Ge$_7$Si in #156 was studied in r²SCAN0, where its calculated E$_g$ equals 1.6 eV.
Within PBE, Na$_5$AgF$_6$ in #10 (+0.8% uniaxial deformation along [100]) is found to have an energy difference ΔE with respect to the unstrained lattice of 0.130 meV per atom and a uniaxial stress (tension positive) of 0.481 GPa.
Ni$_3$Ag$_3$Sn$_2$ in #115 was studied in PBE, where its electronic density of states near the Fermi level (within about 0.2 eV) equals 0.566 states/eV per atom.
BaCuTiO$_4$ in #107 (under 6 GPa pressure) was studied in PBEsol, where its lattice parameter along the a axis equals 3.677 Å, its c equals 12.45 Å, its density equals 6.168 g/cm3, its mean nearest-neighbor separation equals 2.017 Å, its minimum distance from Ti to its nearest neighbors equals 2.008 Å and its longest center-to-vertex distance in the Ti coordination polyhedron equals 2.008 Å.
Within PW91, CoPd in #187 is found to have an electronic density of states near the Fermi level (within about 0.2 eV) of 1.109 states/eV per atom, a mean Fermi speed of 3.156 10⁵ m/s, a spin polarization near the Fermi level of -75.54 % and a largest local spin magnetic moment μ$_{spin}$ of 1.917 μ_B. In experiments on Co0.5Pd0.5 (alloy, Fm-3m), the ordered moment is 1.97 μB (for Co, magnetic diffuse neutron scattering).
CuCdZn$_2$O$_4$ in #38 was studied in PBE, where its electronic density of states near the Fermi level (within about 0.2 eV) equals 0.454 states/eV per atom, its spin polarization near the Fermi level equals -63.15 % and its largest local spin magnetic moment μ$_{spin}$ equals 0.512 μ_B.
LiCuCoO2 in Pnma was studied in PBE+U, where its largest local spin magnetic moment μ$_{spin}$ equals 2.630 μ_B.
MgS in P63mc was studied in r2SCAN, where its CBM effective mass equals 0.28 mₑ.